DFT results

When hexagonal HfMoN2 in P-6m2 is calculated with PBE, the elastic Debye temperature is 592.3 K.
When hexagonal WP in P-6m2 is calculated with PBEsol, the elastic Debye temperature is 476.6 K. In experiments on WP (Pnma), the Debye temperature is 472 K (single crystal, calorimetric, low-temperature specific heat).
When hexagonal YScO3 in P63/mmc is calculated with MACE-MPA-0 (machine-learned potential), the elastic Debye temperature is 530.5 K.
When monoclinic YLaSi2O7 in C2 is calculated with PBEsol, the elastic Debye temperature is 451.2 K.
When Ni in Fm-3m is calculated with PBEsol, the elastic Debye temperature is 519.5 K. Experiment gives it a Debye temperature of 450 K (face-centered cubic, calorimetric, low-temperature specific heat).
When orthorhombic Mg3SeTe2 in Imm2 is calculated with PBEsol, the elastic Debye temperature is 199.1 K.
When InAl3O6 in R3 is calculated with PBE, the elastic Debye temperature is 724.1 K.
When L12 PtNi3 in Pm-3m (on the lattice of PtCu3) is calculated with PBEsol, the elastic Debye temperature is 380.5 K.
When trigonal CdZn5STe5 in P3m1 is calculated with r2SCAN, the elastic Debye temperature is 218.8 K.
When cubic HgTe in F-43m is calculated with MACE-MPA-0 (machine-learned potential), the elastic Debye temperature is 140.8 K. Experiment gives it a Debye temperature of 142 K (zinc blende, from elastic constants).
When monoclinic MgZn2SeTe2 in Cm is calculated with PBEsol, the elastic Debye temperature is 215.7 K.
When orthorhombic Ga4As3Sb in Pmm2 is calculated with PBEsol, the elastic Debye temperature is 304.7 K.
We ran PBE on trigonal InGaAlN3 in P3m1 and found that its elastic Debye temperature is 545.7 K.
We ran r2SCAN on CdHgZn2S4 in P3m1 and found that its elastic Debye temperature is 245.6 K.
When trigonal Mg2SnS3 in P-3m1 is calculated with PBEsol, the elastic Debye temperature is 401.3 K.
When tetragonal IrCuAl2 in P4/mmm is calculated with PBE, the elastic Debye temperature is 387.7 K.
When cubic Si in Ia-3 is calculated with PBEsol (remark: doubtful), the elastic Debye temperature is 611.4 K. In the lab, Si (Ia-3) shows a Debye temperature of 517 K (polycrystal, calorimetric, low-temperature heat capacity).
When 2H-Ge (lonsdaleite-type starting structure) is calculated with Tersoff (force field), the elastic Debye temperature is 383.4 K. Experiment gives Ge (Fd-3m) a Debye temperature of 373 K (compiled low-temperature limit).
When Pb2CdS3 in P-3m1 is calculated with PBE, the elastic Debye temperature is 205.3 K.
We ran PBEsol on tetragonal ZrZn2In in P4/mmm and found that its elastic Debye temperature is 363.1 K.
When trigonal Cd2HgZnTe4 in P3m1 (P3m1 ordering, 30% unlike pairs) is calculated with Stillinger-Weber (force field), the elastic Debye temperature is 178.0 K.
When monoclinic Ga3PAsSb in Cm is calculated with PET-OMat-S (machine-learned potential), the elastic Debye temperature is 313.9 K.
We ran PBE on trigonal YGa2N3 in P-3m1 and found that its elastic Debye temperature is 494.3 K.
We ran vdW-DF on Ni2SSe in R-3m and found that its elastic Debye temperature is 341.4 K.